First-principles data

1. V2SnS5Te in P3m1, no. 156: SevenNet-0 (machine-learned potential) (remark: doubtful: it includes the strain energy of another functional's geometry) energy of formation -0.5 eV/atom
2. AlCd7 in Fm-3m, no. 225: HSE06 hybrid DFT volume 22 Å³/atom
3. YAlCl6 in C2: PET-OMat-S+D3(BJ) (machine-learned potential) bulk modulus 16 GPa
4. IrCoRhV in Pmmm, no. 47, (001) biaxial strain, ε = +0.8%: PET-OMat-S (machine-learned potential) volume 13 Å³/atom
5. Ga4AgCuNi6 in I4/mmm, no. 139: r2SCAN meta-GGA energy of formation -0.2 eV/atom
6. WTiZr2Si4 in Pm, no. 6: r2SCAN meta-GGA density of states within about 0.2 eV of the Fermi level 0.474 states/eV per atom
7. OsK3S4 in I4/mmm, no. 139, at the lattice parameters of Rb3OsS4: DFT-LDA calculated band gap 0.0 eV
8. Heusler TiRu2Al in Fm-3m: MACE-MPA-0 (machine-learned potential) energy of formation -0.8 eV/atom
9. PbCuS3 in P2_1/m, no. 11: r2SCAN+rVV10 (remark: doubtful: the cell's symmetry or starting geometry may have kept it from a lower structure) energy of formation -0.2 eV/atom
10. CsZnBi in P4/nmm: HSE06 hybrid DFT calculated band gap 0.0 eV
11. Y3PdIn5 in P-62m: DFT-LDA density of states within about 0.2 eV of the Fermi level 0.313 states/eV per atom
12. Zn6CdSe7 in R3m, no. 160, (0001) biaxial strain, ε = -0.75%: r2SCAN meta-GGA mean electron mass 0.12 m_e
13. BaYFe2O5 in P4/mmm: HSE06 hybrid DFT (remark: not the ground state) volume 13 Å³/atom; vs experiment: volume = 12.94 Å³/atom (diffraction)
14. Mg3BN3 in P4/mmm, no. 123, uniaxial strain ε = +0.5% along [001]: vdW-DF2 energy relative to the unstrained cell 0.205 meV/atom, uniaxial stress, positive in tension 1.130 GPa
15. SnMgLi2S4 in I-4, no. 82: r2SCAN meta-GGA volume 22 Å³/atom
16. C4H9NO4S in Pc, no. 7: HSE06+D3 volume 10 Å³/atom; vs experiment: volume = 9.66 Å³/atom (133 K, diffraction)
17. UPd2Ge2 in I4/mmm: PBEsol+SOC density of states within about 0.4 eV of the Fermi level 1.464 states/eV per atom, largest spin moment on one atom 1.757 μB, largest orbital moment on one atom, in size 2.689 μB; vs experiment: ordered moment = 2 μB (ThCr2Si2 type, for U)
18. SnNiCo2 in P4/mmm, no. 123: HSEsol volume 13 Å³/atom
19. TiK2N2 in P-3m1, no. 164: r2SCAN meta-GGA energy of formation -0.5 eV/atom
20. CoRhTiGe in R3m, no. 160, (0001) biaxial strain, ε = +1.6%: MS1 calculated band gap 0.4 eV
21. Cu2ZnSiTe3S in Pc, no. 7: MACE-MPA-0 (machine-learned potential) (remark: without LO-TO splitting) top optical phonon 379 cm-1
22. SnZnAg2Se2Te2 in C2, no. 5: r2SCAN meta-GGA (remark: doubtful: the gap is so narrow that the bands may be crossed or inverted) calculated band gap 0.1 eV
23. hcp Cu: HSE06 hybrid DFT calculated band gap 0.0 eV; vs experiment: Cu (Fm-3m): band gap = 0 eV (a metal, no gap)
24. EuAg2Ga2 in I4/mmm: BEEF-vdW net moment 1.4 μB/atom
25. Ni8As2P in C2/m, +1.6% biaxial strain in the (001) plane: DFT (PBEsol) density of states within about 0.4 eV of the Fermi level 0.559 states/eV per atom, energy relative to the unstrained cell 3.914 meV/atom, mean in-plane stress, positive in tension 3.346 GPa
26. Fe5Al3 in Im-3m, +1% biaxial strain in the (001) plane: DFT (PBEsol) density 6.627 g/cm³, mean distance to the nearest neighbour 2.447 Å, shortest distance from Al to its first shell of neighbours 2.447 Å, longest distance from Al to its first shell of neighbours 2.447 Å, strain normal to the (001) plane -0.956 %
27. SiSSe in P2_1/c, no. 14, uniaxial strain ε = -1% along [001]: rMS-RPBEl (remark: doubtful) mean electron mass 0.73 m_e
28. Ta4Hf5 in P-3m1: SevenNet-0 (machine-learned potential) lowest optical phonon at the zone centre (negative if imaginary) 41.24 cm⁻¹
29. CrMn3Ni2 in Amm2: PET-OMAD-S (machine-learned potential) volume 10 Å³/atom
30. C8H4N2S2 in P21/c, at 2 GPa: HSE06+D3(BJ) (remark: doubtful) mean electron mass 4.11 m_e
31. AuScTe2 in I-42d: DFT (PBEsol) hole mass (harmonic mean over directions) 1.064 m_e
32. Zn4Cd2Sc8MgCa in P2/m, no. 10: DFT (PBEsol) density of states within about 0.4 eV of the Fermi level 1.000 states/eV per atom